First-principles data

| compound | space group | system | theory | result | experimental value |
|---|---|---|---|---|---|
| tetragonal TiVO4 | #119 | - | LAK | density of states within about 0.2 eV of the Fermi level 0.565 states/eV per atom; spin polarisation near the Fermi level 100 %; largest spin moment on one atom 1.063 μB | - |
| zinc-blende InP | #216 | (001)-plane biaxial strain: -2% | GW (G₀W₀@LDA) | computed smallest direct gap 1.035 eV | unstrained InP (sphalerite, F-43m): band gap = 1.35 eV (at Γ) |
| Sc2InGaO6 | P-6m2 | - | DFT (PBEsol) | hole mass (harmonic mean over directions) 1.183 m_e | - |
| rhombohedral ordered AlP0.5As0.5 | #160 | - | PBE+D4 | volume 21.5 Å³/atom | - |
| hexagonal BP | #194 | - | DFT-LDA | bulk modulus 74 GPa | BP (zinc blende, F-43m): bulk modulus = 173 GPa (elastic measurements) |
| tetragonal PbSnGe2 | #115 | - | PET-OMat-S (machine-learned potential) | bulk modulus 41 GPa | - |
| cubic Laves phase LuAl2 | Fd-3m | on the lattice of ScAl2 | DFT (PBE) | Poisson's ratio (Hill average) 0.216; longitudinal speed of sound in a polycrystal 5.467 km/s; transverse speed of sound in a polycrystal 3.291 km/s; elastic Debye temperature 412.0 K | unstrained LuAl2 (MgCu2 type, Fd-3m): Debye temperature = 384 K (calorimetric, specific heat) |
| monoclinic LaZr3Si4 | #6 | - | PET-MAD-S 1.6 (machine-learned potential) | bulk modulus 108 GPa | - |
| monoclinic ordered Na0.5Li0.5Sn2As2 | #10 | (001)-plane biaxial strain: +0.8% | DFT (r2SCAN) | density of states within about 0.2 eV of the Fermi level 0.289 states/eV per atom; energy relative to the unstrained cell 1.186 meV/atom; mean in-plane stress, positive in tension 0.862 GPa | - |
| monoclinic NiFe | #12 | uniaxially strained by +3% along [010], zero transverse strain | PW91 | density of states within about 0.2 eV of the Fermi level 0.986 states/eV per atom; mean Fermi velocity 2.594 10⁵ m/s; spin polarisation near the Fermi level -66.07 %; largest spin moment on one atom 2.604 μB | unstrained NiFe (alloy, Fm-3m): ordered moment = 2.6 μB (for Fe, neutron diffuse scattering) |
| hexagonal Ti3Al3C5 | #194 | (0001)-plane biaxial strain: +2% | PET-OMat-S (machine-learned potential) | volume 11.1 Å³/atom | - |
| tetragonal Rb2CaCoF6 | #123 | - | PBE+U | largest spin moment on one atom 2.780 μB | - |